DFT results

PBE+U gives CdNiCr3O8 (R-3m) a formation energy per atom of -1.73 eV per atom.
WC gives TaW6 (I4/mmm) (+1.5% biaxial strain in the (001) plane) an electronic density of states near the Fermi level (within about 0.2 eV) of 0.364 states/eV per atom.
revPBE predicts that Ta2CSi (R-3m) has a formation energy per atom of -0.38 eV per atom.
DFT (PBEsol) gives CdMgGa4O8 (F-43m) (+2% biaxial strain in the (001) plane, other dimensions held) (remark: doubtful) a harmonic average of the effective mass of holes over crystal directions of 1.011 m_e.
DFT (PBEsol) gives HfIr2NiSi4 (Pm) an average volume per atom of 14.8 Å3/atom.
PET-OMat-S (machine-learned potential) predicts that Ti2Pd3AlI2 (I-4m2) (remark: doubtful: it includes the strain energy of another functional's geometry) has a formation energy per atom of -0.53 eV per atom.
HSE06 hybrid DFT predicts that Rb2Au2Hf2PN3 (Fmm2) has a calculated direct band gap of 1.189 eV.
r2SCAN meta-GGA predicts that Sb3N5 (Imm2) has a density of 6.715 g/cm³, a nearest-neighbor distance averaged over all atoms of 2.017 angstrom, an a-axis length of 3.161 angstrom, a b of 13.76 angstrom, a lattice parameter c of 4.951 angstrom and an avg. 1NN shell distance (Sb site) of 2.039 angstrom.
PBE0@PBE gives monoclinic ZrO2 (P2_1/c) (+1.6% biaxial strain in the (010) plane, other dimensions held) a calculated bandgap energy of 6.37 eV. In the lab, unstrained ZrO2 (P21/c) shows a band gap of 5.5 eV.
DFT (PBEsol) predicts that Sr2TiNbO6 (P4/mmm) (+1.5% biaxial strain in the (001) plane, other dimensions held) has an electronic density of states near the Fermi level (within about 0.2 eV) of 0.200 states/eV per atom, a strain energy of 7.210 meV per atom and an average in-plane stress (tensile positive) of 6.359 GPa.
HSE06@PBE gives Rb12IClBr10 (C2/m) (at 1.5 GPa) a calculated direct band gap of 5.038 eV.
DFT (PBEsol) gives Zn2AsI (P-6m2) (at 0.5 GPa) an average volume per atom of 21.5 Å3/atom.